Crystal  Space group  Case  Functional  Remark  Volume [Å³/atom]  lab value
Si2CN4  Aea2  +2% biaxial strain in the (001) plane  PET-OMAD-S (machine-learned potential)  -  13.8  -
trigonal dicalcium nitride hydride (Ca₂NH)  P3̄m1, No. 164  -  GGA-PBEsol  -  15.9  Ca2NH (Fd-3m): volume 16.28 Å³/atom (293 K, diffraction)
cubic Sc₄ZnMgSe₈  F4̄3m, No. 216  biaxial ε∥ = -2%, (001) plane  GGA-PBEsol  -  23.4  -
tetragonal Cu₃RuW₂Ti₂  I4mm, No. 107  -  GGA-PBE  -  14.5  -
tetragonal AgNaO  I4/mmm, No. 139  +1% strain applied along the [001] axis  GGA-PBE  -  18.0  unstrained AgNaO (I4/mmm): volume 17.43 Å³/atom (diffraction)
Pb2SnHgTe4  P4/mmm  -  MACE-MPA-0 (machine-learned potential)  -  33.5  -
orthorhombic In₄PAs₃  Pmm2, No. 25  -  r²SCAN  -  27.8  -
orthorhombic WSnO₅  Pmma, No. 51  biaxial ε∥ = -2.4%, (001) plane  rev-vdW-DF2  -  14.9  -
hexagonal SnMo₃S₈  P6̄m2, No. 187  biaxial ε∥ = +0.5%, (0001) plane  r2SCAN+D3(BJ)  -  19.1  -
tetragonal MnCaSe₃  I4/m, No. 87  biaxial ε∥ = +1.5%, (110) plane  GGA-PBE  not the ground state; doubtful: the cells may differ in a second way, such as a distortion that only some of them made, so their differences needn't come from the stated change  22.9  -
monoclinic Ge₃SiO₈  P2/m, No. 10  -  LDA  -  8.7  -
monoclinic HgCdMg₄O₆  P2/m, No. 10  -  PET-OMat-S (machine-learned potential)  -  11.2  -